DFT results

Experiment gives SiC (24-layer polytype, R3m) a volume of 10.37 Å³/atom (diffraction). GFN1-xTB (tight binding) gives SiC (space group Pmm2) an atomic volume of 11.4 Å³/atom.
PBEsol predicts that Au₈S (space group Immm) (starting from the Immm structure) has a theoretical energy gap of 0.00 eV.
PBEsol0 gives BaAl₂TiO₆ (space group P4/mmm) a theoretical energy gap of 1.98 eV.
PBEsol gives In₂GaN₃ (space group I4/mmm) (with the lattice vectors of Sc₂GaN₃) a bulk modulus of 272 GPa.
optB88-vdW predicts that ScZrRu3Ni3 (space group P-4m2) (+0.8% uniaxial strain along [110]) has a theoretical energy gap of 0.00 eV.
SevenNet-0 (machine-learned potential) predicts that CoRhAl (space group P3m1) has a single-crystal elastic constant C44 of 51.60 GPa, a ν_VRH of 0.366, an aggregate compressional wave velocity VP of 5.450 km/s, a vt (polycrystal) of 2.506 km/s and a Debye temperature from elastic constants of 353.0 K.
r2SCAN predicts that Mg14SiBi (space group Amm2) has a mean density of states in a window of roughly ±0.4 eV centred on EF of 0.388 states/eV per atom.
Experimentally, unstrained Si3N4 (P31c) has an optical gap of 5.6 eV (powder, diffuse reflectance edge). HSE06@PBE predicts that α-Si₃N₄ (-1.2% axial strain in the [0001] direction) has a theoretical smallest valence-to-conduction band gap at the same k-point of 6.004 eV.
PBE+D3(BJ) gives ZrTiSn2Te8 (space group P2/m) (-0.8% biaxial strain in the (100) plane) an atomic volume of 29.0 Å³/atom.
SevenNet-0 (machine-learned potential) gives NaZnSn (space group P6₃/mmc) (remark: doubtful: it relaxed to a cell whose proportions differ from the given one's by over 8%) a GH of 12.77 GPa, an E_VRH of 33.37 GPa, a single-crystal elastic constant C11 of 69.42 GPa, a single-crystal elastic constant C12 of 31.38 GPa, a single-crystal elastic constant C13 of 25.30 GPa and a single-crystal elastic constant C33 of 21.86 GPa.
PBE predicts that Cu₂CoSnSe₄ (space group C2) ((001)-plane biaxial strain: +3%) has a longest center-to-vertex distance in the Sn coordination polyhedron of 2.682 Å and a relative change in the (001) interplanar spacing of -2.402 %.
PBE predicts that ordered Ga₁.₅Al₀.₅NAs (space group P3m1) (external pressure of 5 GPa) has a unit-cell parameter a of 3.554 Å, a cell length c of 11.97 Å, a ρ of 5.248 g/cm3, a mean nearest-neighbour distance of 2.069 Å, a minimum first-shell distance around N of 1.875 Å and a longest center-to-vertex distance in the N coordination polyhedron of 2.115 Å.
In the lab, W (Im-3m) shows a bulk modulus of 312 GPa. LAK predicts that W (space group Im-3m) has a bulk modulus of 307 GPa.
PBE gives MoCu₂Al (space group F4̄3m) a total magnetic moment per atom of 0.36 μ_B/atom.
PBE predicts that ordered Hf₀.₇₅Ti₀.₂₅O₂ (space group P2/m) ((100)-plane biaxial strain: +1%, cell clamped out of plane) has a mean nearest-neighbour distance of 2.060 Å, a minimum first-shell distance around Ti of 1.981 Å and a longest center-to-vertex distance in the Ti coordination polyhedron of 2.045 Å.
Experiment gives LuH2 (Fm-3m) a volume of 10.62 Å³/atom (diffraction). optB88-vdW predicts that fluorite-type LuH2 (space group Fm-3m) has an atomic volume of 10.4 Å³/atom.
As measured, Hf2CS (P63/mmc) has a = 3.37 Å (powder, 303 K, X-ray diffraction). PBEsol gives Hf₂CS MAX phase (space group P6₃/mmc) a ρ of 11.44 g/cm3, a mean nearest-neighbour distance of 2.368 Å, a unit-cell parameter a of 3.351 Å, a cell length c of 11.97 Å and a mean distance between the hafnium site and the 3 closest atoms of 2.279 Å.
PET-OMAD-S (machine-learned potential) predicts that NaPt3Al (space group P6/mmm) (-1% uniaxial strain along [0001]) has an atomic volume of 16.7 Å³/atom.
PBE predicts that ordered Zr₀.₅Ti₀.₅Se₂ (space group Cmmm) has a ρ of 5.035 g/cm3, a mean nearest-neighbour distance of 2.581 Å, a unit-cell parameter a of 8.969 Å, a lattice constant b of 9.045 Å, a cell length c of 3.699 Å and a mean distance between the selenium site and the 3 closest atoms of 2.622 Å.
Experimentally, PbZrO3 (Pbam) has a volume of 14.25 Å³/atom (300 K, diffraction). AM05 predicts that cubic perovskite PbZrO₃ has an atomic volume of 14.3 Å³/atom.
PBE gives ordered GeS₁.₇₅Se₀.₂₅ (space group R3m) a ρ of 3.979 g/cm3, a mean nearest-neighbour distance of 2.447 Å, a unit-cell parameter a of 7.081 Å, a cell length c of 17.12 Å and a mean distance between the germanium site and the 6 closest atoms of 2.459 Å.
GLLB-SC gives PbFCl-type ZrOS ((110)-plane biaxial strain: -2.4%) a hole eff. mass (directional harmonic avg.) of 0.554 m_e.
LDA predicts that BiRuO3 (space group P4mm) (at 10 GPa) has a mean density of states in a window of roughly ±0.2 eV centred on EF of 0.590 states/eV per atom.
PBE gives ordered GaP₀.₂₅As₀.₅Sb₀.₂₅ (space group Amm2) (remark: doubtful) a Debye temperature from elastic constants of 313.5 K.
rVV10 predicts that CoPbH3 (space group Cmcm) (+1.2% biaxial strain in the (010) plane) has a unit-cell parameter a of 3.340 Å, a cell length c of 5.134 Å, a ρ of 7.488 g/cm3, a mean nearest-neighbour distance of 1.498 Å, a longest center-to-vertex distance in the H coordination polyhedron of 1.672 Å and a relative change in the (010) interplanar spacing of -0.565 %.
PBEsol gives Fe₆PdNi (space group P4/mmm) ((001)-plane biaxial strain: -4.5%, cell clamped out of plane) a mean nearest-neighbour distance of 2.394 Å, a minimum first-shell distance around Pd of 2.477 Å and a longest center-to-vertex distance in the Pd coordination polyhedron of 3.106 Å.
GFN1-xTB (tight binding) predicts that BN (space group P-6m2) (+1.5% biaxial strain in the (0001) plane) (remark: doubtful) has a hole eff. mass (directional harmonic avg.) of 1.918 m_e.
As measured, In0.5Ga0.5N (alloy, wurtzite, P63mc) has a band gap of 1.75 eV (film, 295 K, optical absorption). HSE06@PBE predicts that ordered In₀.₅Ga₀.₅N (space group P3m1) ((101̄0)-plane biaxial strain: -1%) has a theoretical smallest valence-to-conduction band gap at the same k-point of 1.390 eV.
PBE gives Nb₃CN₂ (space group P6̄m2) ((0001)-plane biaxial strain: -3%) a relative change in the (0001) interplanar spacing of 1.025 %.
RPBE gives hexagonal Gd₂O₃ (space group P3̄m1) (+2.4% axial strain in the [0001] direction) a highest spin moment of any atom of 6.993 μB.
PBE gives Pb4Nb2O9 (space group P-3m1) an atomic volume of 16.4 Å³/atom.
PBE predicts that FePtNi₃ (space group I4mm) ((001)-plane biaxial strain: +1%) has an atomic volume of 12.3 Å³/atom.